Simulation summary

[HSE06 hybrid DFT] TiV2O4 [C2/m]: largest atomic moment = 1.97 μB, magnetisation = 0.00 T
[r2SCAN meta-GGA] face-centered cubic cobalt: largest atomic moment = 1.95 μB, magnetisation = 1.98 T, size of the spin polarisation at Fermi level = 59 %, lead of parallel spins over the best other order = 267 meV per magnetic atom [experiment: saturation magnetisation 1.759 T (γ); Co (cubic close-packed (fcc), nanocrystalline, Fm-3m): ordered moment 1.8 μB (film, 21.6 nm, for Co, 300 K, SQUID magnetometry)]
[HSE06 hybrid DFT] Ti2Si2O7 [C2/m]: largest atomic moment = 0.71 μB, magnetisation = 0.00 T, lead of parallel spins over the best other order = -6 meV per magnetic atom
[r2SCAN meta-GGA] CaRuO4 [Pbcn]: largest atomic moment = 0.84 μB, magnetisation = 0.00 T, lead of parallel spins over the best other order = -18 meV per magnetic atom
[HSE06 hybrid DFT] V2Si2O7 [P-1]: largest atomic moment = 1.54 μB, magnetisation = 0.00 T, lead of parallel spins over the best other order = -7 meV per magnetic atom
[HSE06 hybrid DFT] LiNiMnO4 [Imma]: largest atomic moment = 2.62 μB, magnetisation = 0.71 T, lead of parallel spins over the best other order = 3.5 meV per magnetic atom
[r2SCAN meta-GGA] TmFe4B [P6/mmm] (remark: 4f moments left out): largest atomic moment = 2.77 μB, magnetisation = 1.27 T, size of the spin polarisation at Fermi level = 8 %, lead of parallel spins over the best other order = 26 meV per magnetic atom [experiment: saturation moment per atom 0.193 μB (CeCo4B type, 4.2 K)]
[HSE06 hybrid DFT] Ba8Y4CuMo3O24 [I4/m]: largest atomic moment = 0.76 μB, magnetisation = 0.00 T